r²SCAN predicts that SrLa4ON4 (space group I4/m, No. 87) has a calculated band gap of 0.83 eV. DD-RSH-CAM with spin-orbit coupling predicts that AgAl3As2Te2 (space group P-4m2) has a calculated band gap of 1.70 eV. DD-r2SCANH with spin-orbit coupling gives Cd4ZnTe5 (cadmium zinc telluride) (space group R3m, No. 160) a calculated band gap of 1.56 eV. As measured, Cd0.8Zn0.2Te (alloy, F-43m) has an optical gap of 1.57 eV (300 K, transmission cut-on energy, optical transmission). HSE gives ferroelectric lithium tantalate a calculated band gap of 5.38 eV. When LiTaO3 (R3c) is measured, the band gap is 4.5 eV (UV absorption edge). HSE predicts that BaCrO4 (space group I41/a) has a calculated band gap of 4.05 eV. When BaCrO4 (Pnma) is measured, the band gap is 2.63 eV. r²SCAN predicts that Sc2Ir3Ge5 (scandium iridium germanide) (space group Ibam, No. 72) (non-spin-polarized) has a calculated band gap of 0.00 eV. HSE gives K2SiAs2 (space group Ibam, No. 72) a calculated band gap of 1.70 eV. HSE gives TiSn2S4 (space group Pbam) a calculated band gap of 0.72 eV.